DFT results

- Cd2Pt3O8 (space group C2/m): r²SCAN+U calculated direct gap Eg^dir 1.89 eV
- Co2CuGe2 (space group Pnma, orthorhombic): DFT-r2SCAN calculated energy gap 0.00 eV
- Bi2Ge3O9 (space group P63/m, hexagonal): DFT-r2SCAN D_calc 6.16 g/cm3, decomposition energy (negative if stable) 21 meV per atom, crystal binding energy relative to isolated atoms 4.63 eV/atom
- Ba5Nb3O13 (space group P63/m): DFT-PBEsol volume 18.7 A^3/atom
- Ca2ZnGa3 (space group Cm): r²SCAN, from the optical spectrum plasma frequency of the Drude term 3.81 eV
- BaSnS2 (space group P21/c): r²SCAN+rVV10 incompressibility 33 GPa
- MgTiIn2 (space group P4/mmm, tetragonal): DFT-r2SCAN ΔHf -0.22 eV/atom
- Y3AuAl3 (space group C2/m): DFT-PBEsol elastic shear modulus 41 GPa, Young's modulus E 104 GPa
- PbSnSe2 (space group R-3m, rhombohedral): r²SCAN+rVV10, at 300 K with vibrations phonon-corrected volume V at 300 K from the r2SCAN meta-GGA 28.58 A^3/atom
- SrPd2Bi2 (space group P21/m, monoclinic): DFT-r2SCAN elastic shear modulus 16 GPa, Young's modulus E 44 GPa
- La6Sn3N2 (space group I4/mmm, tetragonal): DFT-HSE06 volume 29.8 A^3/atom
- W2As2O9 (space group Cmce, orthorhombic): r²SCANh ΔHf -1.85 eV/atom
- Zn3Ta2O8 (space group C2/c, monoclinic): DFT-r2SCAN κL along a at 300 K (BTE, r2SCAN) 6.29 W/m·K, lattice thermal conductivity along the b axis at 300 K (BTE, r2SCAN) 5.38 W/m·K, c-axis lattice thermal conductivity at 300 K from the Boltzmann transport equation with r2SCAN 5.68 W/m·K, r2SCAN BTE mean free path Λ50 at 50% thermal conductivity accumulation at 300 K 96.1 nm, Tr(κL)/3 of the isotopically pure material at 300 K (BTE, r2SCAN functional) 5.63 W/m·K, four-phonon (4ph) share of scattering among the phonons responsible for heat transport at 300 K from the Peierls–Boltzmann equation in r2SCAN 6.9 %
- orthorhombic molybdenum digermanide: r²SCAN+rVV10, from the Fermi surface ⟨ωp⟩ 1.31 eV
- RbTbCdTe3 (space group Cmcm), (041) surface: r²SCAN+rVV10 specific surface energy 0.39 J/m^2
- tetragonal spinel cobalt manganite: DFT-r2SCAN magnetization M 0.71 μB/atom [experiment: CoMn2O4 (spinel): saturation moment per atom 0.014 μB (4 K)]
- NaInP2Se6 (space group P-31c, trigonal), wavelength: 213, thickness: 1000, diameter: 30, bias: 2, gap: HSE06, bands: semilocal: HSE06, with r²SCAN's spin-orbit correction calculated bandgap of the photodiode absorber 2.03 eV
- LaGa2Al2 (space group I4/mmm, tetragonal), (114) face: DFT-r2SCAN specific surface energy 0.89 J/m^2
- SrInCl3 (space group Cmcm): rev-vdW-DF2 ΔHf -1.98 eV/atom
- YTa2N4 (space group Pnma, orthorhombic), (001) face: DFT-r2SCAN specific surface energy 1.55 J/m^2
- zinc-blende Ge0.5Si0.5 (space group F-43m, cubic): r²SCAN+rVV10 highest AO figure of merit for longitudinal acoustic waves 44.85 10⁻¹⁵ s³/kg, maximum Brillouin figure of merit n⁷p²/(ρv) 262.8 10⁻⁹ m² s/kg, mean refractive index change per unit pressure -17.00 10⁻³ per GPa, stress-optical constant C_max 25.2 per TPa
- Sr3Sn2O7 (space group Cmc21, orthorhombic), temperature: 300: DFT-HSE06 highest principal lattice thermal conductivity at 300 K from the Peierls–Boltzmann equation with the HSE06 hybrid functional 3.09 W/m·K, orientation-averaged phonon thermal conductivity at 300 K excluding phonon-isotope scattering (BTE with the HSE06 hybrid functional) 2.77 W/m·K, 4-phonon scattering normalised by total scattering for heat-transporting modes at 300 K (phonon Boltzmann equation, HSE06 hybrid DFT) 11.7 %, mean free path above which phonons carry half of the heat at 300 K (Boltzmann transport, HSE06) 32.6 nm, lattice thermal conductivity along the a axis at 300 K from the Boltzmann transport equation with HSE06 2.41 W/m·K, bb component of the lattice thermal conductivity tensor at 300 K (BTE with HSE06 force constants) 2.79 W/m·K
- NdZnAsO (space group P4/nmm, tetragonal): DD-r²SCANH (remark: 4f levels left out) calculated energy gap 1.78 eV [experiment: band gap 1.9 eV (optical)]
- GeTeSe (space group P21/m, monoclinic), (20-1) face: r²SCAN+rVV10 specific surface energy 0.29 J/m^2